Formula, Symmetry, Case, lab value, Method, Remark, Result
ordered In0.5Sc0.5N, P-4m2, cell parameters taken from GaScN2, -, HSE, -, computed min. direct gap 3.730 eV
rock-salt TiN, Fm-3m, +3% biaxial strain in the (110) plane, -, MACE-MPA-0 (machine-learned potential), -, ΔE vs. the undeformed cell 25.34 meV per atom; ⟨σ_∥⟩ (tension positive) 13.67 GPa
B2NP, P-6m2, cell parameters taken from B2NAs, -, rev-vdW-DF2, -, average nearest-neighbor distance 1.764 Å; average P-site bond length (3 nearest neighbors) 1.764 Å
MoWCd2O8, P2, uniaxially strained by -2.4% along [001], -, PBE+rVV10L, doubtful, directionally averaged hole effective mass (harmonic mean) 1.105 m_0
BiAlO4, P3_221, cell parameters taken from AlSbO4, -, PBE+D3(BJ), doubtful, directionally averaged hole effective mass (harmonic mean) 5.081 m_0
Bi2Al2Li3, C2/m, -, -, SevenNet-0 (machine-learned potential), -, volume per atom 23.5 Å³/atom
YAlN2, P3m1, -, -, PET-OMat-S (machine-learned potential), without LO-TO splitting, highest phonon wavenumber at q = 0 (without LO–TO splitting) 737 cm^-1
SrCo2As2O8, P-1, -, "a = 5.713, b = 6.903, c = 9.417 Å (single crystal, single-crystal X-ray diffraction, on the paper's own axes)", PBE+U, -, lattice constant a 5.723 Å; b 7.254 Å; lattice parameter c 9.545 Å
ordered Cd0.6Zn0.4O, R-3m, -, -, GGA-PBEsol, -, volume per atom 11.6 Å³/atom
cubic perovskite MgKF3, -, "(110) biaxial strain, ε_∥ = +1%, ε_⊥ = 0", -, HSE06@PBE, -, computed min. direct gap 9.308 eV
Ni4CoSi10, C2/m, (001) in-plane biaxial strain of +1%, -, MACE-MPA-0 (machine-learned potential), -, ΔE vs. the undeformed cell 1.779 meV per atom; ⟨σ_∥⟩ (tension positive) 2.119 GPa
In2S3, -, 2D sheet, -, DFT-LDA, -, electron band mass 0.25 m_0
FeMgO2, R-3m, uniaxially strained by +3% along [1-100], -, PET-OMat-S (machine-learned potential), -, ΔE vs. the undeformed cell 3.974 meV per atom; uniaxial stress (tension positive) 4.989 GPa
Al, Fm-3m, -, bulk modulus = 75.2 GPa (isothermal), SevenNet-l3i5 (machine-learned potential), -, bulk modulus B 76 GPa
HfAl2BaO6, R32, cell parameters taken from BaAl2TiO6, -, GGA-PBEsol, -, computed E_gap 3.09 eV
In2O3, R-3, -, "In2O3 (cubic, Ia-3): density = 7.18 g/cm³ (298 K)", GGA-PBEsol, -, calculated density 6.818 g/cm^3; average nearest-neighbor distance 2.126 Å; lattice constant a 5.555 Å; lattice parameter c 15.18 Å; average In-site bond length (6 nearest neighbors) 2.204 Å
Ta3As5, Pmmm, -, -, revTPSS, -, volume per atom 16.7 Å³/atom
B2 AlRu, Pm-3m, 2.5 GPa, -, RPBE, -, D(E) averaged from about 0.2 eV below to about 0.2 eV above E_F 0.813 states/eV per atom; mean carrier speed at the Fermi energy 5.434 10⁵ m/s
ZnPb3S2Se2, Cm, -, -, GGA-PBEsol, -, enthalpy of formation -0.43 eV atom⁻¹
AlKF4, I-4m2, shear strain of +1.5% between the [100] and [001] directions, -, GGA-PBE, -, low-frequency dielectric constant 6.4
MoNbCN, C2, (001) in-plane biaxial strain of -2%, -, GGA-PBEsol, -, computed E_gap 0.00 eV
SnPbLi2, P4/mmm, uniaxially strained by -3% along [110], -, vdW-DF-cx, -, frequency of the lowest Γ-point optical mode (negative values denote imaginary frequencies) 24.72 cm^-1
In3GaN4, Pm, +3.6% shear strain between [010] and [100], -, CHGNet 0.3.0 (machine-learned potential), -, frequency of the lowest Γ-point optical mode (negative values denote imaginary frequencies) 69.39 cm^-1
Co6Ru, Cmcm, -, -, PET-OMat-S (machine-learned potential), -, frequency of the lowest Γ-point optical mode (negative values denote imaginary frequencies) -72.36 cm^-1